Computed values

Q: What does PET-OMat-S (machine-learned potential) give for In3Ga2P2As3 (Imm2)?
A: The longitudinal acoustic velocity (polycrystalline average) is 4.461 km/s, the polycrystalline transverse sound velocity is 2.538 km/s and the Θ_D (elastic) is 283.8 K.

Task: estimate the AM05 result for zinc-blende InN (remark: doubtful).
Answer: longitudinal acoustic velocity (polycrystalline average) 5.287 km/s, polycrystalline transverse sound velocity 2.685 km/s and Θ_D (elastic) 356.3 K
Experiment gives InN (wurtzite, P63mc) a Debye temperature of 660 K (calorimetric, calorimetry).

Q: What does DFT (PBE) give for CoAgAl (#156)?
A: The longitudinal acoustic velocity (polycrystalline average) is 4.728 km/s, the polycrystalline transverse sound velocity is 2.268 km/s and the Θ_D (elastic) is 311.2 K.

Q: What does rev-vdW-DF2 give for cubic perovskite CsCdBr3 (#221)?
A: The longitudinal acoustic velocity (polycrystalline average) is 3.174 km/s, the polycrystalline transverse sound velocity is 1.738 km/s and the Θ_D (elastic) is 177.6 K.

Q: What does DFT (PBEsol) give for zinc-blende BP (#216)?
A: The longitudinal acoustic velocity (polycrystalline average) is 11.36 km/s, the polycrystalline transverse sound velocity is 7.380 km/s and the Θ_D (elastic) is 1066 K.
When it is measured, the Debye temperature is 950 K (calorimetric, T→0 limit from published cryogenic heat capacities).

Task: estimate the DFT (PBEsol) result for Mg3Se2S (#36).
Answer: longitudinal acoustic velocity (polycrystalline average) 4.962 km/s, polycrystalline transverse sound velocity 2.309 km/s and Θ_D (elastic) 265.2 K

Q: What does MACE-MPA-0 (machine-learned potential) give for NbFeCoSi (#216)?
A: The longitudinal acoustic velocity (polycrystalline average) is 6.907 km/s, the polycrystalline transverse sound velocity is 3.018 km/s and the Θ_D (elastic) is 441.4 K.

Task: estimate the PET-OMAD-S (machine-learned potential) result for zinc-blende InAs (F-43m).
Answer: longitudinal acoustic velocity (polycrystalline average) 4.003 km/s, polycrystalline transverse sound velocity 2.173 km/s and Θ_D (elastic) 236.9 K
Experiment gives InAs (F-43m) a longitudinal speed of sound of 4.2 km/s, a transverse speed of sound of 2.35 km/s and a Debye temperature of 249 K (sphalerite, 0 K).